Calculated properties

r2SCAN predicts that Al2 La1 O6 Y1 [I4̄2m] has an average volume per atom of 10.5 A^3/atom.
PBE gives Al2 Ba3 Hf3 N2 [P4̄m2] an average volume per atom of 23.8 A^3/atom.
rVV10 predicts that ordered WSe₀.₅Te₁.₅ [P6̄m2] (P3m1 order with 0% unlike pairs) has an average volume per atom of 25.2 A^3/atom.
r2SCAN gives Ge1 Si3 Ta1 Ti1 [C222] (-1.5% biaxial strain in the (010) plane) an average volume per atom of 14.3 A^3/atom.
In the lab, unstrained Cr2 O3 (R-3c) shows a volume of 9.66 Å³/atom (diffraction). PBEsol predicts that Cr2 O3 [R3̄c] (-1.5% uniaxial strain along [0001]) has an average volume per atom of 9.3 A^3/atom.
PBE predicts that B4 Dy1 Ni1 [I4/mmm] has an average volume per atom of 10.0 A^3/atom.
LDA gives Ga2Al2N3P [Pm] an average volume per atom of 12.7 A^3/atom.
In experiments on Na3Sb (P63/mmc), the volume is 29.48 Å³/atom (diffraction). PBE predicts that hexagonal Na3Sb [P63/mmc] has an average volume per atom of 30.0 A^3/atom.